Computed values

Al5P4As (Imm2, No. 44) | DFT (PBE) | density 2.594 g/cm³ | mean distance to the nearest neighbour 2.392 Å | lattice constant a 3.925 Å | lattice constant b 19.62 Å | lattice constant c 5.548 Å | mean distance from the Al site to its 4 nearest neighbours 2.403 Å
NbZr2N3 (P-3m1) | DFT (PBE) | density 7.542 g/cm³ | mean distance to the nearest neighbour 2.258 Å | lattice constant a 3.212 Å | lattice constant c 7.822 Å | mean distance from the Nb site to its 6 nearest neighbours 2.241 Å
Co2FeGa (Fm-3m) | DFT (PBEsol) | density 9.034 g/cm³ | mean distance to the nearest neighbour 2.440 Å | lattice constant a 5.636 Å | mean distance from the Fe site to its 8 nearest neighbours 2.440 Å [lab value: a = 5.737 Å]
HfSn3O8 (I-42m) | DFT (PBEsol) | density 8.111 g/cm³ | mean distance to the nearest neighbour 2.024 Å | lattice constant a 5.044 Å | lattice constant c 10.66 Å | mean distance from the Sn site to its 4 nearest neighbours 2.026 Å
Hf2CN (R-3m) | DFT (PBE) | density 13.11 g/cm³ | lattice constant a 3.248 Å | mean distance from the Hf site to its 6 nearest neighbours 2.297 Å
AlInGa2P3As (Imm2, No. 44) | DFT (PBEsol) | density 4.222 g/cm³ | mean distance to the nearest neighbour 2.395 Å | lattice constant a 7.917 Å | lattice constant b 7.930 Å | lattice constant c 11.25 Å
PbGe4SiN8 (C2/m, No. 12) | DFT (PBE) | density 6.957 g/cm³ | mean distance to the nearest neighbour 1.957 Å | lattice constant a 10.33 Å | lattice constant b 5.936 Å | lattice constant c 6.047 Å | β of the conventional cell 124.8 °
Zn2SeTe (Cm) | DFT (PBE) | density 5.318 g/cm³ | mean distance to the nearest neighbour 2.537 Å
ZnWO3 (C2/m) | DFT (PBE) | density 8.458 g/cm³ | mean distance to the nearest neighbour 1.953 Å | lattice constant a 13.72 Å | lattice constant b 2.899 Å | lattice constant c 6.184 Å | β of the conventional cell 108.4 °
TiRuCN (Cm, No. 8) | DFT (PBEsol) | density 7.526 g/cm³ | mean distance to the nearest neighbour 2.036 Å | lattice constant a 12.90 Å | lattice constant b 3.134 Å | lattice constant c 5.821 Å | β of the conventional cell 100.2 °
WCrO6 (P4/nmm, No. 129) | DFT (PBE) | density 4.535 g/cm³ | mean distance to the nearest neighbour 1.755 Å | lattice constant a 5.095 Å | lattice constant c 9.361 Å | mean distance from the Cr site to its 5 nearest neighbours 1.786 Å
ZrRu2N3 (I4/mmm, No. 139) | DFT (PBEsol) | density 8.999 g/cm³ | mean distance to the nearest neighbour 2.086 Å | lattice constant a 3.052 Å | lattice constant c 13.29 Å | mean distance from the Ru site to its 6 nearest neighbours 2.152 Å